Calculated properties

chalcopyrite silver aluminum diselenide, under biaxial strain of -0.5% in the (001) plane by DD-RSH-CAM → theoretical energy gap 2.69 eV; vs observed: unstrained AgAlSe2 (chalcopyrite, I-42d): band gap = 2.55 eV
Na₃MoO₄ [I-42m, no. 121], at the lattice parameters of Na₃CrO₄ by r²SCAN → largest local magnetic moment (spin contribution) 0.715 μ_B
TiNb₃Ga₄ [Pmm2, no. 25], under biaxial strain of +3% in the (001) plane by PET-MAD-S 1.6 (machine-learned potential) → volume per atom 17.2 Å3/atom
Mg₂Pt₄B [Cmmm, no. 65], at 12 GPa by vdW-DF3-opt1 → N(E) within ~0.2 eV of E_F 0.285 states/eV per atom
Mn₄Co₅ [I4/mmm, no. 139] by r²SCAN+rVV10 → net spin moment 2.51 μB/atom
Sc₅GaN₆ [P4/mmm, no. 123] by r²SCAN → formation energy -1.85 eV per atom
Ba₈Cu₃Ag₃Zn₂ [P1, no. 1] by HSE → N(E) within ~0.4 eV of E_F 0.644 states/eV per atom
ZrRu6Si5 [Cmmm] by HSE03 → theoretical energy gap 0.00 eV
Co2PdPtNi5 [P1] by HSEsol (remark: doubtful: the cells may be in different spin or electronic states, so their differences needn't come from the stated change) → N(E) within ~0.4 eV of E_F 0.305 states/eV per atom, spin polarisation near the Fermi level -35.34 %, largest local magnetic moment (spin contribution) 2.266 μ_B
Zn₅MnPt₆ [Immm, no. 71] by HSE12 (remark: not the ground state) → theoretical energy gap 0.00 eV
BaAgNiAl₅ [C2/m, no. 12], [010] axis strained by +1.5%, remaining dimensions unchanged by GGA-PBEsol → theoretical energy gap 0.00 eV
Sn₉Si₇ [P3m1, no. 156] by HSE → N(E) within ~0.4 eV of E_F 0.105 states/eV per atom
SnSi₂C₂ [R3m, no. 160] by r²SCAN+rVV10 → unit cell dimension a 3.182 Å, c-axis length 49.54 Å, mass per unit volume 4.562 g/cm3, avg. NN distance r_NN 1.944 Å
Zn₂PN₃ [Cmc2₁, no. 36], [100] axis strained by +2.4%, remaining dimensions unchanged by GLLB-SC → theoretical min. direct gap 4.713 eV
AuLi₂ [I4₁/amd, no. 141] by PET-OMAD-S (machine-learned potential) → energy difference ΔE with respect to the Immm phase 30.62 meV/atom
Ga₂Ge₂O₇ [C2/c, no. 15] by r²SCAN → volume per atom 12.1 Å3/atom
rock-salt aluminium phosphide by r²SCAN → N(E) within ~0.2 eV of E_F 0.283 states/eV per atom, Fermi velocity averaged over the Fermi surface 6.425 10⁵ m/s, G_Hill 55.66 GPa, modulus of elasticity (Hill average) 143.0 GPa, elastic constant C11 201.0 GPa, elastic constant C12 65.47 GPa
Fe₂CoAlC [P4/mmm, no. 123] by GGA-PBEsol → net spin moment 0.37 μB/atom
titanium nitride bromide [R-3m, no. 166], +1.5% biaxial strain in (0001), no Poisson relaxation by HSE06+D3(BJ) → theoretical min. direct gap 2.388 eV
ScB₄As₅ [I-4, no. 82] by GGA-PBEsol → formation energy 0.07 eV per atom
Os₂B₃ [P6₃/mmc, no. 194] by MS-B86bl → volume per atom 9.6 Å3/atom
Y₃Ni₂Ag₃ [P-62m, no. 189] by PBEsol+DMFT → highest long-lived on-site d-electron moment in the paramagnetic (PM) phase 0.031 μ_B, max. d-shell μ_inst 0.982 μ_B, quasiparticle mass enhancement 1/Z 1.055
C₈H₇BrO₂ [P-1, no. 2], under biaxial strain of -2% in the (001) plane by PET-OMAD-S+D3(BJ) (machine-learned potential) → volume per atom 9.9 Å3/atom; vs observed: unstrained C8H7BrO2 (P-1): volume = 10.70 Å³/atom (173 K, diffraction)
Ag₅Al₇ [Amm2, no. 38] by HSE → N(E) within ~0.4 eV of E_F 0.256 states/eV per atom
Sr₃Sc₂ZrO₉ [P-3m1, no. 164] by r²SCAN → volume per atom 14.1 Å3/atom
TaPb2 [Fddd], +3% uniaxial strain along [010], other dimensions held by GGA-PBEsol → N(E) within ~0.4 eV of E_F 0.563 states/eV per atom, E_strain 10.90 meV/atom, longitudinal stress in uniaxial tension (+) or compression (−) 4.624 GPa
lead metastannate [R3c, no. 161] by r²SCAN → volume per atom 13.7 Å3/atom; vs observed: PbSnO3 (Fd-3m): volume = 15.39 Å³/atom (diffraction)
CsK₂I₃ [P-3m1, no. 164] by GGA-PBEsol → volume per atom 47.0 Å3/atom
HgMg₄Te₅ [R3m, no. 160] by GGA-PBEsol → formation energy -0.68 eV per atom
WTa2Al8 [C2/m], -3% uniaxial strain along [001] by r²SCAN+rVV10 → N(E) within ~0.4 eV of E_F 0.347 states/eV per atom
PdGeS [Pca2₁, no. 29], +1.5% biaxial strain in (010), no Poisson relaxation by optPBE-vdW → E_strain 5.710 meV/atom, average of the two in-plane principal stresses (tension taken as positive) 3.434 GPa
Ti2ZrC [P63/mmc], on the lattice of Ti2AlC by PET-OMat-S (machine-learned potential) → elastic constant C44 48.40 GPa, Poisson's ratio (Hill) 0.362, longitudinal wave velocity of the polycrystalline aggregate 6.534 km/s, S-wave velocity of the polycrystalline material 3.041 km/s, Θ_D (elastic) 423.1 K